| crystal | space group | case | expt. | functional | result |
|---|---|---|---|---|---|
| germanium dioxide | No. 205 | - | GeO2 (P42/mnm): electronic permittivity = 4.4 (along c); GeO2 (amorphous): refractive index = 1.608 (at 589 nm, 293 K); GeO2 (hexagonal, P3121): size of the birefringence = 0.04 | PBEsol+U | relative permittivity εr (electronic contribution, averaged over directions) 5.476; static refractive index n(0) averaged over directions 2.340; refractive index difference ne − no 0.000 |
| Zr4CO3 | No. 10 | in the Zr4CN3 lattice | - | r2SCAN+SOC | mean density of states in a window of roughly ±0.2 eV centred on EF 0.340 states/eV per atom |
| HfZrTiN3 | No. 164 | - | - | MS-PBEl | mean density of states in a window of roughly ±0.4 eV centred on EF 0.340 states/eV per atom |
| GaTaO4 | Cmmm | +3% uniaxial strain along [100] | unstrained GaTaO4 (P2/c): band gap = 4.61 eV (powder, diffuse reflectance) | r²SCAN | computed energy gap 2.35 eV |